Simulation summary

Zr₂Ge (space group I4/mcm) by PBEsol (remark: doubtful: two programs disagree under PBEsol) -> phonon resistivity ρ_ph perpendicular to c at T = 300 K 31.23 micro-ohm cm, phonon resistivity ρ_ph parallel to c at T = 300 K 11.80 micro-ohm cm, electron-phonon coupling constant λ 0.221
NaLiIn2Se4 (space group I-4) by SCAN (remark: doubtful: it includes the strain energy of another functional's geometry) -> heat of formation -1.0 eV/atom
CsSnH (space group Ama2) by r2SCAN -> mean atomic volume 34 Å³ per atom
La₂Pt₂O₃N (space group Fmmm) by HSE06 -> DOS within ~0.2 eV of E_F 0.154 states/eV per atom, arithmetic mean of the Voigt and Reuss shear moduli 59.51 GPa, VRH Young's modulus 158.8 GPa, VRH Poisson's ratio 0.334, isotropic aggregate V_P 4.774 km/s, aggregate shear-wave velocity V_S 2.382 km/s
L12 Au₃Cu, -3% [111] uniaxial strain by PBEsol -> mean atomic volume 16 Å³ per atom; vs experiment: unstrained Au3Cu (Pm-3m): volume 15.76 Å³/atom (diffraction)
SrAgO₂ (space group P4/mmm) by HISS -> DOS within ~0.2 eV of E_F 0.122 states/eV per atom, arithmetic mean of the Voigt and Reuss shear moduli 55.26 GPa, VRH Young's modulus 142.1 GPa, C11 286.7 GPa, C12 125.6 GPa, C13 27.43 GPa
V₂ZnN (space group P6₃/mmc) by PBEsol -> bulk modulus K 184 GPa
CaCuAsN (space group P4/nmm) by LDA -> DOS within ~0.2 eV of E_F 0.195 states/eV per atom
LiRh (space group P6̄m2) by MACE-MPA-0 (machine-learned potential) -> mean atomic volume 13 Å³ per atom
VAu₂ (space group I4/mmm) by r2SCAN (remark: not the ground state) -> mean atomic volume 17 Å³ per atom; vs experiment: VAu2 (Cmcm): volume 15.93 Å³/atom (diffraction)
Fr₂YInI₆ (space group Fm3̄m) by r2SCAN -> mean atomic volume 51 Å³ per atom
FeC2N2S2 (space group C2/m), +1.5% uniaxial strain along [100], other dimensions held by BEEF-vdW (remark: not the ground state) -> DOS within ~0.2 eV of E_F 0.417 states/eV per atom, spin polarisation near the Fermi level -100 %, maximum site-projected spin moment 3.457 μB, ΔE vs. the undeformed cell 0.937 meV atom⁻¹, uniaxial normal stress (compression negative) 1.667 GPa; vs experiment: unstrained FeC2N2S2 (C2/m): ordered moment 4.95 μB (for Fe, 10 K, neutron powder diffraction)